* strontium tin iodide Sr₂SnI₆ [No. 12]: PET-OMat-S+D3(BJ) (machine-learned potential) (remark: without LO-TO splitting) highest phonon wavenumber at q = 0 (without LO–TO splitting) 144 cm^-1
* Hg₃SnSeTe₃ [No. 123], on the lattice of Pb3SnSeTe3: HSE06 (remark: without LO-TO splitting) highest phonon wavenumber at q = 0 (without LO–TO splitting) 116 cm^-1
* Cs3RbN6Br2 [P4]: r2SCAN (remark: without LO-TO splitting) highest phonon wavenumber at q = 0 (without LO–TO splitting) 2103 cm^-1
* intermetallic La₄CuIn₃ [No. 25]: r2SCAN (remark: without LO-TO splitting) highest phonon wavenumber at q = 0 (without LO–TO splitting) 161 cm^-1
* Mg2CdZnTe4 [Cm], +1.5% uniaxial strain along [010]: PBEsol (remark: without LO-TO splitting) highest phonon wavenumber at q = 0 (without LO–TO splitting) 261 cm^-1
* magnesium carbide MgC₂ [No. 136], +0.5% biaxial strain in the (001) plane: PBEsol (remark: without LO-TO splitting) highest phonon wavenumber at q = 0 (without LO–TO splitting) 1924 cm^-1
* intermetallic Sc₃NiAl₅ [No. 189]: PBEsol (remark: without LO-TO splitting) highest phonon wavenumber at q = 0 (without LO–TO splitting) 371 cm^-1
* T′-La₂CuO₄ [No. 139]: BEEF-vdW (remark: without LO-TO splitting) highest phonon wavenumber at q = 0 (without LO–TO splitting) 467 cm^-1 [measured: La2CuO4 (Cmce): highest zone-centre phonon 684 cm⁻¹ (10 K, infrared reflectance with Kramers-Kronig analysis)]
* Ga₃PAs₂ [No. 119]: r2SCAN (remark: without LO-TO splitting) highest phonon wavenumber at q = 0 (without LO–TO splitting) 356 cm^-1
* lithium gallium vanadium oxide Li₂GaVO₄ [No. 82]: r2SCAN (remark: without LO-TO splitting) highest phonon wavenumber at q = 0 (without LO–TO splitting) 684 cm^-1
* Rb₂CdF₂I₂ [No. 139], -1.5% biaxial strain in the (001) plane: PBEsol (remark: without LO-TO splitting) highest phonon wavenumber at q = 0 (without LO–TO splitting) 233 cm^-1
* cadmium zinc tin antimonide CdZnSn₂Sb₄ [No. 82], at 4.5 GPa: r2SCAN (remark: without LO-TO splitting) highest phonon wavenumber at q = 0 (without LO–TO splitting) 216 cm^-1
* indium gallium aluminum antimonide InGa₂AlSb₄ [No. 38], -2% biaxial strain in the (100) plane: r2SCAN (remark: without LO-TO splitting) highest phonon wavenumber at q = 0 (without LO–TO splitting) 323 cm^-1
* GaPOS₃ [No. 1], +1.2% uniaxial strain along [001]: PBEsol (remark: without LO-TO splitting) highest phonon wavenumber at q = 0 (without LO–TO splitting) 950 cm^-1
* lutetium indium gallium nitride LuIn₂Ga₂N₅ [No. 44]: r2SCAN (remark: without LO-TO splitting) highest phonon wavenumber at q = 0 (without LO–TO splitting) 654 cm^-1
* Mg5S3SeTe [Imm2], +4.5% shear strain between [100] and [010]: r2SCAN (remark: without LO-TO splitting) highest phonon wavenumber at q = 0 (without LO–TO splitting) 381 cm^-1